Zr-W-Zn compound Zr₄WZn₃ (P4/mmm) | MACE-MPA-0 (machine-learned potential) | volume per atom 18.7 Å³ per atom
Hf-In compound HfIn₂ (Cmmm) | DFT (r2SCAN) | volume per atom 21.7 Å³ per atom
iron titanium silicide (FeTi₂Si₂) (P4/mbm) | DFT (r2SCAN) | volume per atom 14.0 Å³ per atom
palladium tin sulfide (PdSnS₄) (P2/m) | r2SCAN+D3(BJ) | volume per atom 20.5 Å³ per atom
HfNbCN (P3m1) | PET-MAD-S 1.6 (machine-learned potential) | volume per atom 11.5 Å³ per atom
VSiGe (P3₂12) | DFT-PBEsol | volume per atom 13.4 Å³ per atom
Ti-Co-Ni compound TiCo₇Ni (Imm2) | SevenNet-0 (machine-learned potential) | volume per atom 11.1 Å³ per atom
BiSbSe₂Te (P2₁/m) | r2SCAN+D3(BJ) | volume per atom 30.0 Å³ per atom
KTlAu2I4 (I222) | hybrid DFT (HSE06) | volume per atom 42.0 Å³ per atom
HfGeO₄ (P4̄2₁m) | MACE-MPA-0 (machine-learned potential) | volume per atom 11.1 Å³ per atom; vs measured: HfGeO4 (I41/a): volume = 10.34 Å³/atom (diffraction)
CaTa2O6 (C2/m) | hybrid DFT (HSE06) | volume per atom 13.8 Å³ per atom; vs measured: CaTa2O6 (Pnma): volume = 12.41 Å³/atom (diffraction)
lithium actinium arsenide (Li₃AcAs₂) (C2/m) | DFT-PBEsol | volume per atom 19.9 Å³ per atom